{"compound": "β-tin", "system": "-1% biaxial strain parallel to (001)", "lab value": "unstrained Sn (I41/amd): volume = 27.06 Å³/atom (298 K, diffraction)", "method": "GFN1-xTB (tight binding)", "volume [A^3/atom]": 21.8}
{"compound": "zinc-blende aluminum phosphide", "system": "-2% biaxial strain parallel to (001)", "method": "MACE-MPA-0 (machine-learned potential)", "volume [A^3/atom]": 20.3}
{"compound": "rutile zinc fluoride", "space_group": "P4_2/mnm", "system": "under an applied pressure of 12 GPa", "lab value": "ZnF2 (P42/mnm) at ambient pressure: volume = 11.56 Å³/atom (293 K, diffraction)", "method": "DFT (LDA)", "volume [A^3/atom]": 10.3}
{"compound": "cubic NiCaH3", "space_group": "Pm-3m", "lab value": "volume = 8.96 Å³/atom (diffraction)", "method": "MACE-MPA-0 (machine-learned potential)", "volume [A^3/atom]": 8.9}
{"compound": "hexagonal La2O2S", "space_group": "P-3m1", "system": "at 8 GPa", "lab value": "La2O2S (P-3m1) at ambient pressure: volume = 19.70 Å³/atom (diffraction)", "method": "DFT (LDA)", "volume [A^3/atom]": 17.7}
{"compound": "WZ indium arsenide", "lab value": "InAs (F-43m): volume = 27.79 Å³/atom (diffraction)", "method": "PET-OMAD-S (machine-learned potential)", "volume [A^3/atom]": 28.3}
{"compound": "La4As3P", "space_group": "Pm-3m", "method": "DFT (PBEsol)", "volume [A^3/atom]": 28.1}
{"compound": "4H-Ag", "space_group": "P63/mmc", "system": "at 5 GPa", "lab value": "Ag (P63/mmc) at ambient pressure: volume = 18.04 Å³/atom (diffraction)", "method": "PBE+rVV10L", "volume [A^3/atom]": 16.7}